DFT results

PBE gives Si₂GeO₆ in C222 an average volume per atom of 14.9 Å³ per atom.
PBE gives a (100)-oriented surface of Ag₂BaAs₂ in I4/mmm (d_slab = 6.7 Å) a near-Fermi-level density of states (DOS, window half-width ≈ 0.2 eV) of 0.419 states/eV per atom.
r²SCAN gives a neutral H interstitial in HInO2 in Pmn21 (32-atom cell) a maximum host-atom displacement Δr_max of 0.461 Å.
HSE06 predicts that GaTlPAs in R3m has a calculated smallest direct gap of 0.333 eV.
LDA predicts that a nanosheet of HfVS₄ in P2/m (2 monolayers) (remark: doubtful) has an energy of cleavage of 0.30 J/m².
PET-OMAD-S (machine-learned potential) gives Ga₂NP in P3m1 an E_form of -0.25 eV atom⁻¹.
HSE06 gives AlInScN₃ in P3m1 a calculated widest DOS gap near the Fermi level EF of 2.901 eV and a calculated energy of the lowest unoccupied state relative to the highest occupied state of 2.901 eV.
PET-OMat-S (machine-learned potential) predicts that the (11-20) surface of SnSi3C2Ge2 in P3m1 (9.1 Å film) has a surface energy σ of 0.65 J/m².
PBEsol predicts that a (100)-oriented surface of FeB-type TiSi in Pnma (d_slab = 9.7 Å) has a near-Fermi-level density of states (DOS, window half-width ≈ 0.2 eV) of 0.566 states/eV per atom.
PBE+D3(BJ) predicts that a nanosheet of GaInSe₂ in P3̄m1 (number of layers: 1) (remark: doubtful) has an EA of 4.45 eV.
PBE0@PBE predicts that GaCsS₂-mC16 has a calculated band gap Eg of 5.01 eV.
r²SCAN predicts that the (100) surface of GaAl4Sb5 in Imm2 (8.7 Å film) has a surface energy σ of 0.63 J/m².
PBE predicts that a (110)-oriented surface of InScN₂ in P4/mmm (d_slab = 9.1 Å) has an ionization potential (IP) of 3.78 eV.
PBEsol gives Cu substituting for Fe in C15 ZrFe2 in Fd-3m (1 in 16) a cell parameter a of 6.925 Å, an average nearest-neighbor distance at the 6-coordinate dopant site of 2.487 Å and a relative change in volume per atom of -0.202 %.
PBE predicts that MgSe₂O₅ in Pbcn (remark: doubtful: it includes the strain energy of another functional's geometry) has an E_form of -1.29 eV atom⁻¹.
PBEsol gives a (112̄0)-oriented surface of Al₂GaInP₄ in P3m1 (d_slab = 9.8 Å) an average nearest-neighbor distance of 2.360 Å, a distance between the top and bottom atomic planes of the slab of 8.679 Å and a minimum interatomic distance of 2.284 Å.
HSE06@PBE predicts that a sheet of Hg2GeO4 in Fddd (1 layer) has a calculated smallest direct gap of 4.347 eV.
PBE predicts that Mn₂SrBaO₆ in P6̄m2 (remark: not the ground state) has a maximum site-projected spin moment of 2.805 μ_B.
r²SCAN predicts that a (0001) film of Co (about 14 Å thick, with Fe for the outermost Co) has a near-Fermi-level density of states (DOS, window half-width ≈ 0.2 eV) of 0.959 states/eV per atom, a spin polarization ratio near the Fermi energy of -72.35 % and a maximum site-projected spin moment of 2.927 μ_B.
PBEsol gives Ge2SnSiO8 in Pm an electron effective mass m* of 0.26 m₀.
LAK gives a (001)-oriented surface of NaCl-type LiI (d_slab = 11.8 Å) an ionization potential (IP) of 6.33 eV. Experimentally, LiI (Fm-3m) has an ionisation energy of 7.3 eV (photoemission threshold).
LDA gives the point defect Ga_Sn in Sn₃La₅ in P6₃/mcm (dopant: Ga, 16.7%) a near-Fermi-level density of states (DOS, window half-width ≈ 0.4 eV) of 1.146 states/eV per atom.
HSE06 gives the point defect P_Se[0] (3-fold site) in a sheet of AgP₂BiSe₆ (30-atom simulation cell) (remark: doubtful) a M_tot per cell of 1 μ_B.
LDA predicts that the point defect V_Mo[0] (next to 3 S and 3 Se) in Mo₂SSe₃ in P3m1 (relative to the pure elements, supercell of 24 atoms) (remark: doubtful: it includes the strain energy of another functional's geometry) has an energy of formation of 5.91 eV.
PBE gives the point defect Biᵢ[0] in CaZn₂AsBi in P3m1 (30-atom simulation cell) a near-Fermi-level density of states (DOS, window half-width ≈ 0.4 eV) of 0.173 states/eV per atom.
HSE06 gives a nanosheet of alpha-SnSe in Pnma (2 monolayers) (remark: doubtful: the step to a band edge, which was taken from another method's bands, may not hold here) a calculated band gap Eg of 1.26 eV. In experiments on SnSe (alpha phase monolayer, staggered black-phosphorus type, Pnma), the band gap is 2.12 eV (monolayer, film, 4.2 K, scanning tunneling spectroscopy).
PBE predicts that Co₂PBr in P6̄m2 (remark: doubtful) has a near-Fermi-level density of states (DOS, window half-width ≈ 0.4 eV) of 0.648 states/eV per atom.
PET-MAD-S 1.6 (machine-learned potential) predicts that Ta₆C₂N in P312 has an incompressibility of 259 GPa.
SevenNet-l3i5 (machine-learned potential) predicts that the point defect V_Si[0] (next to 4 Si) in GeSi₃ in C2 (silicon-rich, 24 atoms/cell) has an energy of formation of 2.23 eV.
PBEsol predicts that SnCdMgGeO₆ in R3 has an elastic modulus C33 of 262.6 GPa, an elastic modulus C44 of 83.69 GPa, a maximum phonon frequency at Γ (simulation cell) of 691.3 cm⁻¹, an alloy formation enthalpy from the R3 parent compounds Mg₂SnGeO₆ and Cd₂SnGeO₆ of 10.02 meV/atom, an isotropic Poisson ratio (VRH) of 0.290 and a longitudinal wave velocity of the polycrystalline aggregate of 6.784 km s⁻¹.
PBE gives a (112̄0)-oriented surface of NbLiS₃ in R3c (d_slab = 9.5 Å) an average nearest-neighbor distance of 2.313 Å, a distance between the top and bottom atomic planes of the slab of 10.03 Å and a minimum interatomic distance of 2.164 Å.
rVV10 predicts that a (0001)-oriented surface of CrSi2-type TaGe₂ (d_slab = 6.7 Å) has a near-Fermi-level density of states (DOS, window half-width ≈ 0.2 eV) of 0.678 states/eV per atom.